Simulation summary

crystal	space group	case	method	average volume per atom [Å³ per atom]	expt.
orthorhombic AsLaPt	#63	-	HSE06 hybrid DFT	22	-
trigonal BaInLaZn$_3$	#156	-	r2SCAN meta-GGA	27	-
orthorhombic NbPt$_2$	#71	-	rMS-RPBEl	16	volume 15.60 Å³/atom (diffraction)
tetragonal Ag$_2$AuMnS$_4$	#121	biaxially strained by +0.5% in the (001) plane	HSE06 hybrid DFT	22	-